| Crystal | Space group | System | Theory | Remark | Result | observed |
|---|---|---|---|---|---|---|
| Pb3SiC2 | - | neutral Si vacancy in a sheet, 24-atom cell, from the pure elements | PBE | doubtful: it includes the strain energy of another functional's geometry | E_f 2.03 eV | - |
| Ge1 Si1 Sn2 | R3m | (11-20)-oriented surface, slab thickness 8.7 Å, H-passivated | PBE | - | slab thickness between the outermost non-H nuclei 6.510 angstrom; smallest separation between two non-hydrogen atoms 2.607 angstrom | - |
| Al2 Co1 Ni1 | P4/mmm | (110)-oriented surface, 4.0 Å slab | PBEsol | - | work function 4.82 eV | - |
| Hf1 S1 Se1 | C2/m | nanosheet, N = 2 layers | PBE+D3(BJ) | - | cleavage energy 0.42 J m-2 | - |
| SnGe4C5 | F222 | - | PBE | - | volume per atom 13.1 A^3/atom | - |
| BiAsO4 | I41/a | (001) surface, 8.9 Å film | SevenNet-0 (machine-learned potential) | - | γ_surf 0.44 J m-2 | - |
| bcc Fe | - | substitutional Ag, 1/32 substitution | TPSS | doubtful: it includes the strain energy of another functional's geometry | energy of substitution 1.60 eV | - |
| Al1 In1 O3 | R3m | (11-20)-oriented surface, 9.7 Å slab | r²SCAN | - | theoretical min. direct gap 1.931 eV | - |
| cubic BaTiO3 | - | - | PBE | - | m_e* 0.61 m_0 | BaTiO3 (P4mm): electron mass 6.5 m_e |
| O2 Pb1 Zn1 | P4mm | nanosheet, 1L nanosheet | LDA | doubtful | CBM depth below vacuum 2.32 eV | - |
| A7 Sb | - | substitutional Sn, +1.5% biaxial strain in the (0001) plane, 1/32 doping | PBEsol | - | energy of substitution 0.04 eV | - |
| Cd1 Hg1 Se1 Te1 | R3m | (11-20)-oriented surface, 9.1 Å slab | PBEsol | - | ionization energy 5.35 eV | - |
| MgZn3Sn2O8 | Pm | - | rigid-ion Morse (force field) | doubtful: the cell and its end members may not have kept one structure | alloy formation enthalpy from the Pbam parent compounds Mg2SnO4 and Zn2SnO4 4.576 meV/atom | - |
| alpha-SnO | - | nanosheet, 1L nanosheet | PBE+D3(BJ) | - | enthalpy of formation -1.22 eV atom⁻¹ | - |
| Li2TaNbO6 | R3 | As substituting for O (site 1 of 2), 1 in 24 | HSE06@PBE | - | theoretical maximum bandgap in the neighbourhood of the Fermi energy 1.887 eV; theoretical gap between the highest occupied and lowest unoccupied levels 1.568 eV; total spin magnetic moment of the cell 1 μB; maximum spin magnetic moment on a single atom 0.232 μB | - |
| rutile-type ZrO2 | P42/mnm | - | HSE06@PBE | - | theoretical maximum bandgap in the neighbourhood of the Fermi energy 5.507 eV; theoretical gap between the highest occupied and lowest unoccupied levels 5.507 eV | ZrO2 (phase not stated): band gap 6.0 eV (298 K) |
| Si | - | (110)-oriented surface, slab thickness 7.7 Å, H-passivated | vdW-DF-cx | - | CBM depth below vacuum 3.62 eV | - |
| Cu1 Ni2 Sn1 | Ama2 | (100)-oriented surface, 4.2 Å slab | PBEsol | - | work function 4.66 eV | - |
| demicheleite-(I) (BiSI) | - | (010)-oriented surface, 8.3 Å slab | HSE06@PBE | - | theoretical min. direct gap 2.978 eV | bulk BiSI (Pnma): smallest direct gap 1.63 eV (room-temperature photoluminescence peak) |
| HfTi5N6 | C2/m | - | MACE-MPA-0 (machine-learned potential) | - | enthalpy of formation -1.78 eV atom⁻¹ | - |
| gray As | - | nanosheet, N = 3 layers | rev-vdW-DF2 | doubtful | cleavage energy 0.63 J m-2 | - |
| ilmenite-type ZnGeO3 | R-3 | Ga substituting for Ge, 1/8 substitution | PBEsol+D3 | doubtful: it includes the strain energy of another functional's geometry | energy of substitution 1.26 eV | - |
| nickeline (NiAs) | P63/mmc | (10-10)-oriented surface, 12.5 Å slab | r²SCAN | - | γ_surf 0.91 J m-2 | - |
| Ga2 Nb1 O8 Ta1 | I-42d | - | PBE | - | theoretical band gap 2.11 eV | - |